Calculated properties

1. 2H-silver nickelate in P6$_{3}$/mmc, No. 194: HSE12 highest spin magnetic moment among all atomic sites 1.291 Bohr magnetons [experiment: AgNiO2 (2H hexagonal, charge-ordered sqrt3 x sqrt3 cell, P6322): ordered moment 1.522 μB (for Ni, 4 K, neutron powder diffraction)]
2. AgGeInS4 in I-4, Sn atom occupying an In lattice site (Sn_In), 1 in 5: PBEsol highest spin magnetic moment among all atomic sites 0.154 Bohr magnetons
3. KMnF$_{3}$ (potassium manganese fluoride) in P2$_{1}$/m, No. 11, (100) facet, thickness t = 8.8 Å: r2SCAN (remark: not the ground state) highest spin magnetic moment among all atomic sites 4.624 Bohr magnetons
4. CaCuPtO4 in Imma: TPSS highest spin magnetic moment among all atomic sites 0.578 Bohr magnetons